Calculated properties

| formula | space group | case | method | remark | result | lab value |
|---|---|---|---|---|---|---|
| Ba2Cu3VS6 | C2/c | Cl substituting for S (4-fold site), 1 in 12 | DFT-r2SCAN | - | theoretical largest energy gap near the Fermi level 0.396 eV; theoretical HOMO-LUMO gap 0.396 eV | - |
| As1 I1 Te1 | No. 12 | P atom occupying an As lattice site, site fraction 1/12 | PBE0-1/3 | - | theoretical largest energy gap near the Fermi level 2.139 eV; theoretical HOMO-LUMO gap 2.139 eV | - |
| magnesia (MgO) | - | - | r2SCAN+D3(BJ)-ATM | - | theoretical largest energy gap near the Fermi level 5.779 eV; theoretical HOMO-LUMO gap 5.779 eV | band gap = 7.8 eV |
| ScBi3S6 | R-3 | P substituting for S (site 2 of 2), 1 in 24 | DD-RSH-CAM | - | theoretical largest energy gap near the Fermi level 1.186 eV; theoretical HOMO-LUMO gap 1.089 eV; net spin magnetic moment per cell 1 μ_B; highest spin moment of any atom 0.452 μ_B | - |
| As2 In5 N1 P2 | No. 8 | neutral As-on-P antisite defect (site 2 of 2), supercell size: 30 atoms | r2SCANh | - | theoretical largest energy gap near the Fermi level 0.216 eV; theoretical HOMO-LUMO gap 0.216 eV | - |
| Cu2 S4 Si1 Sr1 | No. 121 | - | SOGGA | - | theoretical largest energy gap near the Fermi level 1.260 eV; theoretical HOMO-LUMO gap 1.260 eV | Cu2 S4 Si1 Sr1 (P3121): band gap = 3.04 eV (powder, 295 K, diffuse reflectance) |
| strontium dialuminate (SrAl4O7) | No. 15 | - | DD-r2SCANH | - | theoretical largest energy gap near the Fermi level 7.747 eV; theoretical HOMO-LUMO gap 7.747 eV | SrAl4O7 (C2/c): optical gap = 5.11 eV (powder, doped with 15% Dy3+, combustion synthesis, UV absorption) |
| Ge1 Si2 | No. 6 | B atom occupying a Si lattice site (site 4 of 8), site fraction 1/16 | DFT-PBEsol | - | theoretical largest energy gap near the Fermi level 0.260 eV; theoretical HOMO-LUMO gap 0.000 eV | - |
| ScInAl6N8 | C2/m | neutral O interstitial, 32-atom cell | DFT-r2SCAN | - | theoretical largest energy gap near the Fermi level 2.550 eV; theoretical HOMO-LUMO gap 2.550 eV | - |
| KAg2VO4 | I-42m | neutral V-on-Ag antisite, 32-atom cell | AM05 | doubtful: the moment doesn't fit the electron count, so bands are partly filled on this k-mesh | theoretical largest energy gap near the Fermi level 1.044 eV; theoretical HOMO-LUMO gap 0.000 eV | - |
| As3 Ga5 N2 | No. 5 | neutral As vacancy (site 1 of 2), supercell size: 30 atoms | DFT (LDA) | - | theoretical largest energy gap near the Fermi level 0.622 eV; theoretical HOMO-LUMO gap 0.000 eV | - |
| Cd1 Ge1 Rb2 | No. 63 | P atom occupying a Ge lattice site, site fraction 1/8 | DFT-HSE06 | - | theoretical largest energy gap near the Fermi level 0.448 eV; theoretical HOMO-LUMO gap 0.000 eV | - |